DFT results

Calculations on Li2SiO3 (Cmc21) with GW (G0W0@r²SCAN) yield a calculated band gap of 8.98 eV.

Calculations on cubic TaIrSn (F4̄3m, No. 216) (start: r²SCAN) with GW (G0W0@r²SCAN) yield a calculated band gap of 1.27 eV. When TaIrSn (F-43m) is measured, the optical gap is 2.4 eV (diffuse reflectance).

With r²SCAN, at 300 K with vibrations, we obtain for hexagonal RhIrB₂ (P6̄m2, No. 187) a phonon-corrected volume V at 300 K from the r2SCAN meta-GGA of 10.40 Å³/atom.

With r²SCAN, we obtain for the (110) face of tetragonal Pb₄La₄Ti₇O₂₄ (I4/mmm, No. 139) a surface energy of 1.23 J m⁻².

Calculations on monoclinic La₂CrO₆ (C2/c, No. 15) with r²SCAN+U yield a calculated band gap of 2.26 eV. Measurements on it find a band gap of 2.39 eV (powder, diffuse reflectance absorption edge).

Calculations on the (010) face of orthorhombic VMn₂Co₃Ge₂Si (Amm2, No. 38) with r²SCAN yield a surface energy of 1.66 J m⁻².

With r²SCAN+rVV10, we obtain for 1T-SiTe₂ a volume of 27.9 Å³/atom.

Calculations on NdLuSc2O6 (Ibca) with a fit to the RPA's screening (on r²SCAN's bands) yield a screening parameter of 1.38 Å⁻¹.

Calculations on monoclinic CuSeCl₅ (C2, No. 5) (temperature: 300, bands: hse06, carriers: electrons, doping: 19) with phonons at Γ and the response to a field (r²SCAN+U+rVV10) yield a zero-frequency dielectric constant ε(0) given to AMSET of 13.2 and a ħω_po of 31 meV.

Calculations on monoclinic Cu₃Ti₂O₆ (C2/m, No. 12) with HSE (remark: relaxed again to a volume 12% larger than its try's) yield a wavenumber of the most intense infrared band calculated with HSE06 of 289 cm⁻¹, a HSE06 I_IR of the most intense line of 3807 km/mol per formula unit, a volume-normalized sum of all IR mode intensities calculated with HSE06 of 74.45 km/mol per Å³, a relative contribution of the most intense peak to the total infrared intensity at the HSE06 level of 34 % and a highest zone-centre vibrational wavenumber from HSE06, excluding the LO shift of 864 cm⁻¹.

With r²SCAN, we obtain for hexagonal SrIn₂P₂ (P6₃/mmc, No. 194) a formation energy per atom of -0.79 eV atom⁻¹.

Calculations on Ba2YbAl2O6 (R-3m) with r²SCAN (remark: the magnetic order is undecided) yield a magnetic moment per atom of 0.00 μ_B/atom.

With r²SCAN, we obtain for the (0001) face of rhombohedral Zr₂CoNiGeSb (R3m, No. 160) (no spin) (remark: may be polar) a surface energy of 1.87 J m⁻².

Calculations on hexagonal Mg₂Mn(CN₂)₃ (P6₃/mcm, No. 193) with HSE yield a calculated band gap of 4.29 eV.

Calculations on monoclinic Sc₆GeSe₅ (C2/m, No. 12) with r²SCAN yield a magnetic moment per atom of 0.00 μ_B/atom.

Calculations on η-carbide-type Ti₄Cu₂O with r²SCAN, harmonic yield a r²SCAN maximum phonon frequency ω_max of 460 cm⁻¹, a minimum r2SCAN phonon frequency at cell-doubling zone-boundary points (negative if imaginary) of 82 cm⁻¹, a r2SCAN first phonon gap ω_top/ω_bottom (no gap = 1) of 1.03 and a harmonic vibrational heat capacity per unit volume at 298 K calculated with r2SCAN of 2.76 MJ/(m³·K).

Calculations on tetragonal InAlP₂ (I4̄2d, No. 122) (temperature: 300) with r²SCAN+rVV10 yield a lattice thermal conductivity κ_L in the c direction at 300 K from the phonon BTE with the r2SCAN functional of 27.99 W/m·K.

Calculations on the (131) surface of Ti4Ta2C5 (C2/m) with r²SCAN yield an electron work function of 3.86 eV.

Calculations on Bi2FeInO6 (P21/c) with r²SCAN+U yield a ρ_calc of 8.81 g/cm^3.

With r²SCAN, we obtain for BaBiCuSe3 (Pnma) a volume of 27.0 Å³/atom.

Calculations on monoclinic MnFeSi₂ (P2₁, No. 4) with r²SCAN yield a bulk elastic modulus of 194 GPa.

With r²SCAN+rVV10, we obtain for orthorhombic SrBeI₄ (Pnma, No. 62) (temperature: 300) a largest principal value of the r2SCAN BTE lattice thermal conductivity tensor at 300 K of 0.34 W/m·K, an isotopically pure average lattice thermal conductivity at 300 K (r2SCAN, BTE) of 0.30 W/m·K, a 4ph scattering rate Γ_4ph normalised by the total rate for heat-carrying modes at 300 K (BTE with r2SCAN force constants) of 18.7 %, a Λ_50 at 300 K (phonon BTE, r2SCAN) of 2.7 nm, a lattice thermal conductivity along the a axis at 300 K from the Boltzmann transport equation with r2SCAN of 0.28 W/m·K and a component of the lattice thermal conductivity tensor along b at 300 K (DFT-r2SCAN, BTE) of 0.34 W/m·K.

With Meep, on r²SCAN, we obtain for tetragonal Y₄TaN₅ (I4, No. 79) a dense-line contrast of the mask of 99.9 % and a mask-induced best-focus difference between two pitches of 11.0 nm.

With GGA-PBEsol, we obtain for hexagonal MnNb₃Se₆ (P6₃22, No. 182) an electron-phonon resistivity at 300 K along the direction of highest conductivity of 81.96 μΩ-cm.

With G0W0 with spin-orbit coupling, we obtain for triclinic GeNb₃O₃Br₈F (P1, No. 1) a calculated band gap of 1.91 eV.

With r²SCANh, we obtain for MgGa(CN2)N (P3m1) (remark: without LO-TO splitting) a top zone-centre optical mode of 2349 cm⁻¹.

With HSE06, on the structure from r²SCAN+rVV10, of the electrons alone, at long wavelengths, we obtain for trigonal GeAt₂ (P3̄m1, No. 164) a birefringence Δn calculated with HSE06 of 0.594 and a n (HSE06) of 2.999.

With r²SCAN, we obtain for the (112̄2) face of hexagonal Ti₅Si₃ a surface energy of 2.17 J m⁻².

Calculations on triclinic BaGa₃AlThN₆ (P1, No. 1) (compare: mixture) with GGA-PBEsol yield a volume calculated with the PBEsol functional of 13.90 Å³/atom and an E_f (PBEsol) of -0.873 eV atom⁻¹.

Calculations on Zn2VN3 (Cmc21) with r²SCAN yield a ρ_calc of 5.39 g/cm^3, an E_compound − E_competing phases of -126 meV atom⁻¹ and an atomisation energy per atom of 4.24 eV atom⁻¹.

With r²SCAN, we obtain for triclinic InMo₃Se₄ (P1̄, No. 2) a volume of 21.7 Å³/atom.

Calculations on the (101̄2) face of hexagonal CaLaGa₄ (P6/mmm, No. 191) with r²SCAN+rVV10 yield an electron work function of 3.86 eV.